Computed values

With LDA, we obtain for ordered Mg0.75Hg0.25Te (space group #215) (under an applied pressure of 6 GPa) a calculated min. direct gap of 1.263 eV.
With PBEsol, we obtain for NaTlCdS2 (space group #12) a volume per atom of 25.1 Å3/atom.
With r²SCAN, we obtain for RaZrO3 (space group #221) a one-third of the trace of the high-frequency dielectric tensor of 4.558, a n_avg (long-wavelength limit, mean over directions) of 2.135 and a double refraction (ne − no) of 0.000.
With LDA, we obtain for NaCaP (space group #216) (remark: without LO-TO splitting) a highest phonon wavenumber at q = 0 (without LO–TO splitting) of 244 cm^-1.
With r²SCAN, we obtain for Ta2ZnAl (space group #139) an E_form of -0.14 eV/atom.
Calculations on CsVP2 (space group #227) with PET-OMAD-S (machine-learned potential) (remark: without LO-TO splitting) yield a highest phonon wavenumber at q = 0 (without LO–TO splitting) of 500 cm^-1.
With BEEF-vdW, we obtain for titanium monoselenide (TiSe) (space group #187) an electronic DOS in a window of about ±0.2 eV centered on the Fermi energy of 0.237 states/eV per atom and a Fermi-surface average of vF of 2.030 10⁵ m/s.
Calculations on Sr3Fe2O5 (space group Immm) (at 6 GPa) with LDA+U yield an electronic DOS in a window of about ±0.2 eV centered on the Fermi energy of 0.094 states/eV per atom, a spin polarization around the Fermi energy of 53.69 % and a largest local spin magnetic moment μ_spin of 3.652 Bohr magnetons. When Sr3Fe2O5 (Immm) at ambient pressure is measured, the ordered moment is 2.76 μB (for Fe, 1.4 K, neutron powder diffraction).